| Formula | Space group | Case | measured | Theory | Volume per atom [Å³/atom] |
|---|---|---|---|---|---|
| VNi2Si3 | P-4m2 | - | - | HSE06 | 13.1 |
| YCuNiP2 | I-4m2 | - | - | r2SCAN | 14.5 |
| TiPdPtAu | I-4m2 | - | - | EAM (force field) | 16.1 |
| Hg2Ge2P3As | C2 | - | - | HSE06 | 23.1 |
| MoZn3Ga3 | R-3m | - | - | PBEsol | 15.7 |
| BaRu2Sb2 | I4/mmm | - | - | HSEsol | 23.1 |
| Ag2Cu2TiSe4 | I-42m | - | - | HSE06 | 22.9 |
| Be3Cd2Zn2Te7 | R3m | - | - | PET-OMAD-S (machine-learned potential) | 27.1 |
| Y2TaNbO8 | C2 | - | - | r2SCAN | 12.3 |
| Zr2AgAuZn2 | P-6m2 | at 7.5 GPa | - | HISS | 16.8 |
| Hg2Zn3S5 | R3m | - | - | r2SCAN+D4 | 21.7 |
| ScNbCo4 | F-43m | under biaxial strain of -1% in the (110) plane | - | HSE06 | 12.4 |
| ferroelectric LiTaO3 | R3c | under biaxial strain of +3% in the (0001) plane | unstrained LiTaO3 (R3c): volume 10.57 Å³/atom (293 K, diffraction) | vdW-DF-cx | 11.1 |
| CsCl-type PdLi | Pm-3m | - | volume 13.19 Å³/atom (diffraction) | r2SCAN | 13.0 |
| YNi3Al4 | Im-3m | - | - | r2SCAN | 14.9 |
| Mg2TiO4 | Imma | - | - | r2SCAN | 10.7 |